Simulation summary

At the hybrid DFT (HSE06) level, ordered Zn0.5Cd0.25Hg0.25S0.75Se0.25 in Amm2 ((100) in-plane biaxial strain of +2.25%) shows a calculated minimum direct energy gap of 1.323 eV, a total energy per atom referenced to zero strain of 8.207 meV per atom and a direction-averaged in-plane stress σ_ip (positive for tension) of 2.464 GPa.

At the r2SCAN0 level, SrSiN2 in Cmce shows a calculated minimum direct energy gap of 4.946 eV. Experimentally, SrSiN2 (P21/c) has a band gap of 4.2 eV (powder, diffuse reflectance).

According to evGW0@PBEsol, BeCd5S4Se2 in Cm has a calculated minimum direct energy gap of 2.046 eV.

According to HISS, ordered Cd0.5Zn0.5SnSb2 in I-4 has a calculated minimum direct energy gap of 0.662 eV and a directionally averaged hole effective mass (harmonic mean) of 0.086 m0.

At the WC level, Pb2CdSn2S5 in R-3m (under biaxial strain of +1.5% in the (0001) plane, other dimensions fixed) shows a calculated minimum direct energy gap of 0.247 eV.

According to HSEsol, MgS in P63mc has a calculated minimum direct energy gap of 4.399 eV.

At the hybrid DFT (HSE06) level, CsAuCdSe2 in Cmme ((001) in-plane biaxial strain of +1.5%) shows a calculated minimum direct energy gap of 3.143 eV.

At the GW (G0W0 from PBE) level, antiperovskite Ca3NSb (under an applied pressure of 4.5 GPa) shows a calculated minimum direct energy gap of 0.834 eV.